Simulation summary

## PtVO3 [P-1]
r2SCAN+U results
density: 8.34 g/cm³
energy above competing phases: 180 meV/atom

## SrMg2Ga2N4 [Cm]
DFT (r2SCAN) results
static permittivity: 16

## Mg2CdS3 [Cc]
r2SCAN+rVV10 results
lattice thermal conductivity in its best direction at 300 K by the Boltzmann equation in r2SCAN: 8.28 W/(m K)

## Sc5S6 [C2/m], wavelength: 633, thickness: 10
PBEsol, from the optical spectrum results
plasma energy of the free electrons: 4.42 eV

## CuAl3As2Se2 [P-4m2], temperature: 300
hybrid DFT (HSE06) results
lattice thermal conductivity along c at 300 K by the Boltzmann equation in HSE06: 5.25 W/(m K)

## Ca14CuCdO16 [Pmmm]
r2SCAN+U results
highest vibration at Γ, without the longitudinal shift: 503 cm⁻¹

## Na3BS3 [C2/c]
DFT (r2SCAN) results
volume: 20 Å³/atom
measured: volume = 20.90 Å³/atom (diffraction)

## SrLa2Bi2Mg3O12 [P1]
r2SCANh results
theoretical least direct gap: 3.49 eV
density: 6.73 g/cm³
energy above competing phases: 64 meV/atom

## Sc10In3Te3 [P-62m]
r2SCAN+rVV10 results
density: 5.34 g/cm³
energy above competing phases: 29 meV/atom
cohesive energy: 4.36 eV/atom
states at Fermi level: 0.49 per eV per atom

## soda niter (NaNO3)
hybrid DFT (HSE06) results
net moment: 0.0 μB/atom

## cubic Mg2Si
DD-RSH-CAM results
theoretical band gap: 0.5 eV
measured: band gap = 0.77 eV (extrapolated to 0 K)

## Y2CSe [P63/mmc], temperature: 300
Boltzmann equation in r2SCAN results
mean lattice thermal conductivity at 300 K by the Boltzmann equation in r2SCAN: 8.42 W/(m K)
lattice thermal conductivity in its worst direction at 300 K by the Boltzmann equation in r2SCAN: 7.99 W/(m K)
ratio of the best direction's lattice thermal conductivity to the worst's at 300 K by the Boltzmann equation in r2SCAN: 1.08
mean width of the phonons, as a share of their frequency, at 300 K by the Boltzmann equation in r2SCAN: 1.76 %
share of the lattice thermal conductivity that is tunnelling between modes at 300 K by the Boltzmann equation in r2SCAN: 2.04 %

## MgZnS2 [Pna21], temperature: 300
DFT (r2SCAN) results
lattice thermal conductivity in its best direction at 300 K by the Boltzmann equation in r2SCAN: 13.69 W/(m K)
mean lattice thermal conductivity with one isotope of each element at 300 K by the Boltzmann equation in r2SCAN: 13.01 W/(m K)
share of the heat-carrying phonons' scattering that is by four-phonon collisions at 300 K by the Boltzmann equation in r2SCAN: 8.0 %
free path beyond which half of the heat is carried at 300 K by the Boltzmann equation in r2SCAN: 183.2 nm
lattice thermal conductivity along a at 300 K by the Boltzmann equation in r2SCAN: 11.75 W/(m K)
lattice thermal conductivity along b at 300 K by the Boltzmann equation in r2SCAN: 12.34 W/(m K)

## W2AlSi3 [P4mm]
the bands' velocities (r2SCAN, with PBEsol's spin-orbit correction) results
plasma energy in r2SCAN, with any correction for spin-orbit coupling: 3.59 eV

## ZnAl2GeN4 [I-42m]
r2SCANh results
remark: without LO-TO splitting
top optical phonon: 762 cm-1

## HoPdAl [Pnma]
DFT (r2SCAN) results
volume: 19 Å³/atom